First-principles data

When intermetallic ZrIr2Pt (P4/mmm, no. 123) is calculated with r2SCAN, the electronic DOS in a window of about ±0.2 eV centered on the Fermi energy is 0.441 states/eV per atom, the Fermi velocity averaged over the Fermi surface is 6.029 10⁵ m/s, the isotropic shear modulus μ (Hill approximation) is 161.7 GPa, the E_VRH is 405.9 GPa, the elastic stiffness coefficient c11 is 448.4 GPa and the elastic stiffness coefficient c12 is 180.0 GPa.

We ran PBEsol on USbBi (P4/nmm, no. 129) (+1.2% biaxial strain in the (100) plane) and found that its electronic DOS in a window of about ±0.2 eV centered on the Fermi energy is 2.632 states/eV per atom, its spin polarisation of the electronic states near the Fermi level is 85.33 %, its max. atomic spin moment ms is 1.950 Bohr magnetons, its strain energy is 1.639 meV per atom and its average in-plane normal stress (+ tensile, − compressive) is 0.947 GPa.

We ran r2SCAN on RbCdCl2Br (P4/mmm, no. 123) and found that its cell volume per atom is 30 A^3/atom.

We ran EV93 on Ir5Cu (P4/mmm) (on the lattice of Ni5Cu) and found that its electronic DOS in a window of about ±0.2 eV centered on the Fermi energy is 0.632 states/eV per atom.

We ran PBEsol on PbSnS3 (P4/mbm) and found that its cell volume per atom is 23 A^3/atom.

We ran revTPSS on fct FePt (+3% shear strain between [110] and [001]) and found that its total magnetic moment per atom is 1.6 Bohr magnetons per atom. As measured, unstrained FePt (P4/mmm) has a net moment of 1.7 μB/atom.

When Ca3Cd2As4 (C2/m) is calculated with LDA, the electronic DOS in a window of about ±0.2 eV centered on the Fermi energy is 0.150 states/eV per atom.

When oxammite (C2H10N2O5) is calculated with RS-DDH, the calculated bandgap is 7.5 eV.

We ran r2SCAN on intermetallic Hf2Mn2Zn (Immm, no. 71) (remark: doubtful: a missing or small moment may come from starting with too little spin, or none) and found that its ΔHf is 0.1 eV/atom.

When Rb4PtAs2 (R-3m) (at 6 GPa) is calculated with LDA, the cell volume per atom is 30 A^3/atom.

We ran HSEsol on Ta2TiMo9 (Immm) (on the lattice of Hf2TiMo9) and found that its calculated bandgap is 0.0 eV.

When ordered Hg0.25Cd0.75S0.75Te0.25 (P3m1, no. 156) is calculated with PET-MAD-S 1.6+D3(BJ) (machine-learned potential), the isotropic shear modulus μ (Hill approximation) is 14.09 GPa, the E_VRH is 38.87 GPa, the elastic stiffness coefficient c11 is 73.98 GPa, the elastic stiffness coefficient c12 is 46.59 GPa, the elastic stiffness coefficient c13 is 39.96 GPa and the elastic stiffness coefficient c33 is 83.32 GPa.

When intermetallic Mn2PtPdNi2 (P4/mmm, no. 123) (at 2 GPa) is calculated with MGGAC, the total magnetic moment per atom is 1.7 Bohr magnetons per atom.

When Ba4TiSn2RuO12 (R-3m, no. 166) is calculated with BEEF-vdW (remark: doubtful: it includes the strain energy of another functional's geometry), the ΔHf is -2.4 eV/atom.

We ran TM on intermetallic ScAuAg (P4/mmm, no. 123) and found that its cell volume per atom is 18 A^3/atom.

When COSe (R3m, no. 160) (+4.5% biaxial strain in the (10-10) plane) is calculated with SevenNet-l3i5+D3(BJ) (machine-learned potential) (remark: without LO-TO splitting), the ω_max(Γ) is 2055 cm-1.

We ran PBEsol on Rb2AgLaCl6 (Fm-3m) (-0.75% biaxial strain in the (110) plane) and found that its strain energy is 0.348 meV per atom and its average in-plane normal stress (+ tensile, − compressive) is -0.205 GPa.

We ran PET-OMat-S (machine-learned potential) on manganese iron boride (MnFe7B8) (Cm, no. 8) and found that its cell volume per atom is 8 A^3/atom.

When Na2La2SbCl5 (I4/mmm) (at 1 GPa) is calculated with optB88-vdW, the calculated bandgap is 0.0 eV.

We ran rMS-RPBEl on intermetallic UCo4Al (F-43m, no. 216) and found that its electronic DOS in a window of about ±0.2 eV centered on the Fermi energy is 1.186 states/eV per atom.

When yttrium scandium nitride (YScN2) (C2, no. 5) (+1% biaxial strain in the (010) plane) is calculated with PBEsol, the strain energy is 3.105 meV per atom and the average in-plane normal stress (+ tensile, − compressive) is 4.019 GPa.

When C5H6N2O5 (P-1, no. 2) (at 1 GPa) is calculated with rVV10, the CBM effective mass is 4.37 mₑ.

When intermetallic VCo (Pm-3m, no. 221) is calculated with PBEsol, the unit-cell parameter a is 2.857 angstrom, the ρ_calc is 7.825 g cm⁻³, the nearest-neighbor distance averaged over all atoms is 2.474 angstrom, the smallest first-neighbour distance of vanadium is 2.474 angstrom and the longest V–X distance (X = first-shell neighbor) is 2.474 angstrom.

We ran GW (G0W0 from r2SCAN) on SnC2N2Se2 (P-1, no. 2) and found that its calculated bandgap is 3.5 eV.

We ran PBEsol on Ca3In2O6 (I4/mmm) and found that its CBM effective mass is 0.29 mₑ.

We ran PBEsol on intermetallic Pt3Ir2Co5 (P3m1, no. 156) and found that its cell volume per atom is 13 A^3/atom.

When tetragonal SiS2 (I-42d) (+3.6% shear strain between [110] and [001]) is calculated with PBEsol+D3(BJ), the strain energy is 3.579 meV per atom and the tangential stress is 1.570 GPa.

When intermetallic Pd2Co3In3 (P-62m, no. 189) is calculated with PBEsol+DMFT, the long-time d-shell moment in the paramagnet (maximum over sites) is 1.345 Bohr magnetons, the max. d-shell μ_inst is 1.752 Bohr magnetons and the quasiparticle mass enhancement is 4.792.

We ran r2SCAN+rVV10 on CO2 (Fm-3m, no. 225) (remark: doubtful) and found that its unit-cell parameter a is 4.449 angstrom.

We ran LDA on O (I4/mmm, no. 139) (at 2 GPa) and found that its cell volume per atom is 9 A^3/atom.

When cubic perovskite SrTaO3 (+1.5% biaxial strain in the (110) plane) is calculated with r2SCAN, the cell volume per atom is 13 A^3/atom.

When BaCu2Se2 (Pnma) (+1.2% biaxial strain in the (001) plane) is calculated with PBEsol, the calculated bandgap is 0.5 eV. Experiment gives BaCu2Se2 (Pnma) an optical gap of 1.8 eV (roughly, at room temperature, by optical transmission and diffuse reflectance, on a polycrystal).